DFT results

Ge2Bi2Se5 [Cm] was studied in DFT (r2SCAN), where its atomic volume equals 28.2 Å3/atom. ZrHf<sub>2</sub>Se [Cmcm, orthorhombic] was studied in r2SCAN+SOC, where its atomic volume equals 20.2 Å3/atom. Within DFT (PBEsol), tetragonal AlGaSrSe4 [P4/nbm] is found to have an atomic volume of 26.0 Å3/atom. Within DFT (r2SCAN), Pd<sub>8</sub>Cu [I4/mmm, tetragonal] is found to have an atomic volume of 14.6 Å3/atom. Within DFT (PBEsol), PtSbSe [P2<sub>1</sub>3, cubic] is found to have an atomic volume of 21.2 Å3/atom. Within PET-MAD-S 1.6 (machine-learned potential), BaIrIn<sub>2</sub> [R3m, rhombohedral] is found to have an atomic volume of 28.4 Å3/atom. Experiment gives BaIrIn2 (Cmcm) a volume of 25.71 Å³/atom (diffraction). Within DFT (PBEsol), Pt12CoNi2 [I4/m] is found to have an atomic volume of 14.2 Å3/atom. Pb<sub>3</sub>Sn<sub>3</sub>S<sub>4</sub>Te<sub>2</sub> [Cm, monoclinic] was studied in DFT (PBEsol), where its atomic volume equals 27.0 Å3/atom. LiCd<sub>2</sub>GaTe<sub>4</sub> [I-42m, tetragonal] was studied in PET-MAD-S 1.6 (machine-learned potential), where its atomic volume equals 32.5 Å3/atom. CoPTe [P2<sub>1</sub>3, cubic] was studied in DFT (PBEsol), where its atomic volume equals 16.0 Å3/atom. Fr<sub>3</sub>HF<sub>2</sub> [P-3m1, trigonal] was studied in PET-MAD-S 1.6 (machine-learned potential), where its atomic volume equals 30.5 Å3/atom. Within DFT (PBEsol), BaSb2 [I41/amd] is found to have an atomic volume of 31.6 Å3/atom. In the lab, BaSb2 (P21/m) shows a volume of 35.13 Å³/atom (diffraction). LaNiGeN [P4/nmm, tetragonal] was studied in DFT (PBEsol), where its atomic volume equals 15.7 Å3/atom. Within DFT (PBEsol), Cd4As5P3 [P1] is found to have an atomic volume of 25.5 Å3/atom. CdTiAlGa [Pmm2, orthorhombic] was studied in MACE-MPA-0 (machine-learned potential), where its atomic volume equals 16.9 Å3/atom. LuScCl4Br2 [C2] was studied in DFT-LDA, where its atomic volume equals 26.4 Å3/atom.